Simulation summary

PBE run on rhombohedral yttrium chromite (YCrO₃) (No. 167), (0001) in-plane biaxial strain of -1% finished: total magnetic moment per atom = 0.0 μ_B/atom
LAK run on Heusler MnCo₂Ge finished: total magnetic moment per atom = 1.3 μ_B/atom [observed: saturation moment per atom = 1.278 μB (saturation magnetisation)]
r2SCAN run on trigonal vanadium diselenide (VSe₂) (No. 164), under +6.75% shear between [112̄0] and [11̄00] finished: total magnetic moment per atom = 0.0 μ_B/atom
optB86b-vdW run on hexagonal ordered Ru₂Si₀.₅Ge₀.₅ (No. 187) finished: total magnetic moment per atom = 0.2 μ_B/atom
LDA run on monoclinic ZrVSe₂Te₂ (No. 6), under +2.25% shear between [010] and [001] finished: total magnetic moment per atom = 0.2 μ_B/atom
PBE run on rhombohedral CoCu₃ (No. 166) finished: total magnetic moment per atom = 0.4 μ_B/atom
SCAN run on rhombohedral Mn₂Pt₂GaBi (No. 160), ferromagnetic configuration finished: total magnetic moment per atom = 1.4 μ_B/atom
PBE run on hexagonal ScFeGe (No. 189) finished: total magnetic moment per atom = 0.6 μ_B/atom
LDA run on cubic MnCo₂ (No. 227) finished: total magnetic moment per atom = 1.9 μ_B/atom
PBE+rVV10L run on B2 MnNi, (110) in-plane biaxial strain of +1.2% (remark: not the ground state) finished: total magnetic moment per atom = 0.0 μ_B/atom
AM05 run on CrN (P63/mmc), on the lattice of WN finished: total magnetic moment per atom = 0.2 μ_B/atom
PBE run on tetragonal Sr₂ZrMnO₆ (No. 123) (remark: not the ground state) finished: total magnetic moment per atom = 0.3 μ_B/atom
PBE+U run on orthorhombic NaAgMnO₂ (No. 66) finished: total magnetic moment per atom = 0.0 μ_B/atom
rSCAN run on hexagonal WReSe₄ (No. 187) finished: total magnetic moment per atom = 0.2 μ_B/atom
WC run on tetragonal Mn₂Ni (No. 139) (remark: not the ground state) finished: total magnetic moment per atom = 0.8 μ_B/atom
PBE run on trigonal InFe₂GaO₆ (No. 164), (101̄0) in-plane biaxial strain of -1.5% finished: total magnetic moment per atom = 0.5 μ_B/atom
PBEsol run on orthorhombic CoFe (No. 65) finished: total magnetic moment per atom = 2.1 μ_B/atom [observed: CoFe (phase not stated): saturation moment per atom = 2.4 μB (293 K)]
PBE run on trigonal CoNiCu (No. 156), -2% strain applied along the [11̄00] axis finished: total magnetic moment per atom = 0.7 μ_B/atom
PBEsol run on rhombohedral Cr₂AlNbSe₆ (No. 146), (0001) in-plane biaxial strain of -0.75% finished: total magnetic moment per atom = 0.4 μ_B/atom
r2SCAN run on trigonal Sr₆Cr₅PtO₁₈ (No. 156) finished: total magnetic moment per atom = 0.0 μ_B/atom
r2SCAN run on triclinic MgP₂Mo₂O₁₀ (No. 1) finished: total magnetic moment per atom = 0.3 μ_B/atom
WC run on tetragonal PdNi₉Al₂ (No. 123), (001) biaxial strain, ε_∥ = -3%, ε_⊥ = 0 (remark: doubtful) finished: total magnetic moment per atom = 0.2 μ_B/atom
PBE run on tetragonal Cs₂CuO₂ (No. 139) finished: total magnetic moment per atom = 0.2 μ_B/atom
PBE run on CuCr2Se4 (Fd-3m), +1.6% uniaxial strain along [001] finished: total magnetic moment per atom = 0.7 μ_B/atom [observed: unstrained CuCr2Se4 (Fd-3m): saturation moment per atom = 0.7157 μB (single crystal, magnetization)]
SCAN run on monoclinic manganese(II) bromide (MnBr₂) (No. 12), under +4.5% shear between [010] and [001] finished: total magnetic moment per atom = 0.0 μ_B/atom
PBEsol run on rhombohedral bismuth ferrite (BiFeO₃) (No. 160) finished: total magnetic moment per atom = 0.6 μ_B/atom [observed: BiFeO3 (perovskite): saturation moment per atom = 0.01 μB (in a saturating field, 5 K, weak ferromagnetism of canted antiferromagnet, epitaxial film, SQUID magnetometry)]
r2SCAN run on cubic tetramanganese nitride (Mn₄N) (No. 221) finished: total magnetic moment per atom = 2.2 μ_B/atom [observed: saturation moment per atom = 0.24 μB (net moment per unit cell of Mn4N)]
PBE run on rhombohedral iron palladium (FePd) (No. 166), opposite spins on successive (112̄0) layers finished: total magnetic moment per atom = 0.0 μ_B/atom [observed: Fe0.5Pd0.5 (alloy, Fm-3m): saturation moment per atom = 1.604 μB]
PBEsol run on rhombohedral silver chromium disulfide (AgCrS₂) (No. 160), +1.5% strain along the [11̄00] axis, no transverse cell relaxation finished: total magnetic moment per atom = 0.8 μ_B/atom
r2SCAN run on gamma′-TiCo₃, P = 16 GPa (remark: doubtful) finished: total magnetic moment per atom = 0.7 μ_B/atom
WC run on hcp cobalt (No. 194), P = 6 GPa finished: total magnetic moment per atom = 1.6 μ_B/atom [observed: Co (hexagonal, P63/mmc) at ambient pressure: saturation moment per atom = 1.71 μB (low temperature)]
PBE run on Mn4SnN4 (P-43m), on the lattice of Cu4SnN4 (remark: doubtful) finished: total magnetic moment per atom = 0.8 μ_B/atom